We ran DFT (r2SCAN) on Mn₃Pd₇ intermetallic in C2/m, No. 12 and found that its largest atomic moment is 4.19 μB, its magnetisation is 0.00 T, its size of the spin polarisation at Fermi level is 0.00 % and its lead of parallel spins over the best other order is -46 meV per magnetic atom. We ran r²SCAN+rVV10 on RhSiSb in P1, No. 1 and found that its magnetic moment is 0.0 μB/atom. When YLiTeSe in R3m, No. 160 is calculated with diffusion Monte Carlo on cohesion (with LDA's fixed nodes, against r²SCAN+rVV10), the correction by diffusion Monte Carlo to the cohesive energy is 0.00 eV per atom. When the (0001) surface of Tc4CN in P-6m2 is calculated with DFT (r2SCAN), the surface energy is 1.9 J/m2. We ran r²SCAN+rVV10 on CuAgSF₆ in P1̄, No. 2 and found that its density is 4.45 g/cm³, its energy above competing phases is 42 meV/atom and its cohesive energy is 3.36 eV/atom. We ran r²SCAN+U on Rb₂Ni₂O₅ (rubidium nickel oxide) in C2, No. 5 and found that its magnetic moment is 0.0 μB/atom. Measurements on Ni2P2O7 (P21/c) find a volume of 10.71 Å³/atom (diffraction). When Ni₂P₂O₇ in C2/c, No. 15 is calculated with r²SCAN+U, the volume is 11 Å³/atom. When Rh₄TcO₈ (rhodium technetium oxide) in R3̄m, No. 166 is calculated with DFT (r2SCAN) (remark: the magnetic order is undecided), the largest atomic moment is 1.92 μB, the magnetisation is 0.34 T, the size of the spin polarisation at Fermi level is 44 % and the lead of parallel spins over the best other order is 0.0 meV per magnetic atom.